* ordered NiGe$_{0.5}$Si$_{0.5}$(001) surface [P2$_1$/m, No. 11], 5.7 Å film: rev-vdW-DF2 computed band gap 0.0 eV
* NbWS$_4$ [R3m, No. 160], $\mathrm{Fe_{Nb}}$, 1 in 4: PET-OMat-S (machine-learned potential) (remark: doubtful: it includes the strain energy of another functional's geometry) substitution energy 1.7 eV
* InGaO3 [Cm]: PBEsol lattice constant a 12.54 Å, lattice constant b 3.226 Å, lattice constant c 6.024 Å
* ordered Zr$_{0.75}$Ti$_{0.25}$C [Pm$\bar{3}$m, No. 221], $\mathrm{V_{Zr}}^{0}$, 32-atom cell: r²SCAN mean outward shift of the defect site's first shell of neighbours 0.085 Å, largest shift of a host atom 0.102 Å
* MoSSe [Cm, No. 8]: r²SCAN+D3(BJ) lattice constant a 11.21 Å, lattice constant b 6.473 Å, lattice constant c 6.609 Å, density 5.976 g/cm³, mean distance to the nearest neighbour 2.441 Å, β of the conventional cell 106.3 °
* antifluorite Mg2Sn [Fm-3m], (111) surface, 3.9 Å film: PBEsol computed smallest direct gap 0.807 eV; vs measured: bulk Mg2Sn (Fm-3m): smallest direct gap 1.2 eV
* InGaAsSb(11$\bar{2}$0) surface [R3m, No. 160], 8.5 Å film: r²SCAN+SOC ionization energy 4.9 eV
* Cs$_2$CuF$_6$ [Fm$\bar{3}$m, No. 225], $\mathrm{Rb_{Cs}}$, 25% Rb: PBEsol net spin moment of the cell 2 μB, largest spin moment on one atom 0.464 μB
* HfGeO4 [P2/c], (001) surface, 9.9 Å film: HSEsol electron affinity 2.7 eV
* WSiO$_4$ [I$\bar{4}$m2, No. 119], $\mathrm{Sb_{W}}$, 1 in 4: r²SCAN (remark: doubtful: it includes the strain energy of another functional's geometry) substitution energy 1.8 eV
* tetragonal tungsten disilicide(001) surface, 7.8 Å film: PBEsol density of states within about 0.2 eV of the Fermi level 0.614 states/eV per atom
* CuPt-type In$_{0.5}$Al$_{0.5}$P, $\mathrm{V_{P}}^{0}$ (next to 3 Al and 1 In), 28-atom cell: PBE net spin moment of the cell 1 μB, largest spin moment on one atom 0.049 μB
* tiemannite (mercuric selenide): PBEsol volume 29 Å³ per atom; vs measured: volume 27.98 Å³/atom (diffraction)
* SnSeO$_4$ [Pnma, No. 62], $\mathrm{In_{Sn}}$, 1 in 4: PBEsol substitution energy 1.1 eV
* RbKRhF$_6$ [F$\bar{4}$3m, No. 216], $\mathrm{V_{Rb}}^{0}$, 36-atom cell: PBEsol mean outward shift of the defect site's first shell of neighbours 0.064 Å, largest shift of a host atom 0.070 Å
* ordered In$_{0.5}$Ga$_{0.5}$S, ultrathin sheet: SCAN (remark: doubtful) ionization energy 6.8 eV
* Pt2GeSi [Pmc21], (010) surface, 17.9 Å film: r²SCAN density of states within about 0.2 eV of the Fermi level 0.346 states/eV per atom
* lanthanum indate [R$\bar{3}$c, No. 167]: revPBE highest zone-centre vibration of the computed cell 590.4 cm⁻¹
* molybdenum disulphide, $\mathrm{Fe_{Mo}}$ in a sheet, 25% Fe: PW91 electron affinity 5.0 eV
* Fe$_2$Co(110) surface [Cmme, No. 67], 4.6 Å film: PBE mean distance to the nearest neighbour 2.409 Å, distance between the film's outermost nuclei 3.450 Å, shortest distance between two atoms 2.392 Å
* Na2Li2B2O5 [P1]: LDA (remark: doubtful: it includes the strain energy of another functional's geometry) formation energy -2.5 eV per atom
* In$_2$CS(11$\bar{2}$0) surface [P3m1, No. 156], 7.6 Å film: PBEsol surface energy 0.8 J/m²
* MgZn2-type BaMg$_2$(10$\bar{1}$0) surface, 17.0 Å film: PBEsol surface energy 0.5 J/m²
* beta-gallium(II) sulfide, $\mathrm{P_{S}}$, 1 in 16: rev-vdW-DF2 (remark: doubtful: the moment doesn't fit the electron count, so bands are partly filled on this k-mesh) net spin moment of the cell 0.556 μB, largest spin moment on one atom 0.068 μB
* Ag$_3$CuAu$_2$In$_2$ [Pmm2, No. 25]: PET-OMat-S (machine-learned potential) transverse speed of sound in a polycrystal 1.007 km/s, elastic Debye temperature 128.0 K
* chalcopyrite zinc tin antimonide(110) surface, 4.4 Å film: PBEsol ionization energy 4.8 eV
* MgCdZn2O4 [Amm2], (010) surface, 3.9 Å film: HSE06 (remark: doubtful) work function 5.8 eV
* PtSeTe(10$\bar{1}$0) surface [P$\bar{3}$m1, No. 164], 17.0 Å film: PBE (remark: doubtful: it includes the strain energy of another functional's geometry) surface energy 0.6 J/m²
* RbO$_3$Cl [R3m, No. 160]: PBE computed smallest direct gap 5.260 eV
* ZnGeHfSnO$_6$ [R3, No. 146]: MACE-MPA-0 (machine-learned potential) formation energy -2.1 eV per atom
* W$_2$MoSi$_6$ [Immm, No. 71]: PET-OMat-S (machine-learned potential) shear modulus (Hill average) 159.8 GPa, Young's modulus (Hill average) 382.8 GPa, Poisson's ratio (Hill average) 0.198, longitudinal speed of sound in a polycrystal 7.045 km/s, transverse speed of sound in a polycrystal 4.323 km/s, elastic Debye temperature 594.5 K
* Mn$_3$Ge(111) surface [Pm$\bar{3}$m, No. 221], 10.4 Å film: PBE magnetic moment 1.3 μB per atom